Calculated properties

| Formula | Space group | expt. | Theory | Length of lattice vector a [angstrom] | Unit-cell parameter b [angstrom] | c [angstrom] | Angle between the a and c axes [degrees] |
|---|---|---|---|---|---|---|---|
| monoclinic Ni₃Sn₄ | #12 | a = 12.214, b = 4.06, c = 5.219 Å (diffraction, on the paper's own axes) | BLYP | 12.667 | 4.156 | 5.396 | 103.73 |